Simulation summary

| crystal | space group | method | result | experiment |
|---|---|---|---|---|
| WICl₂ | Amm2, No. 38 | HSE06+D3 | largest atom-resolved magnetic moment 1.38 μB; spontaneous magnetization 0.00 T; lowest energy among non-FM spin configurations, referenced to FM -87 meV per magnetic atom | - |
| ScHfSi₂ | Amm2, No. 38 | r²SCAN | crystal density 6.68 g/cm^3; energy relative to competing phases 16 meV per atom; energy of cohesion 5.78 eV/atom; density of states at the Fermi level 0.37 per eV per atom | - |
| KSn2IrS6 | C2/m | r²SCAN | exothermicity of the O₂ uptake reaction 4.03 eV per molecule; O₂ uptake by weight in the first reaction step 14.5 % | - |
| Bi₄GeTe₇ | P3m1, No. 156 | HSE06 | computed direct gap Eg^dir 0.32 eV | Bi4GeTe7 (layered, alternating Bi2Te3 quintuple and GeBi2Te4 septuple layers, PbBi4Te7 type, P-3m1): band gap 0.17 eV (single crystal, 23 K, ARPES) |
| LiFeNbO₄ | Imm2, No. 44 | r2SCAN+U | crystal density 4.75 g/cm^3 | - |
| LiBiO2 | P4mm | rev-vdW-DF2 | V/N 14 Å^3/atom | LiBiO2 (Ibam): volume 14.51 Å³/atom (diffraction) |
| Cs₂HfW₃O₁₂ | R-3m, No. 166 | r²SCAN | heat of formation -2.6 eV/atom | - |
| CoPtO₃ | Fdd2, No. 43 | r2SCAN+U | computed direct gap Eg^dir 2.02 eV | - |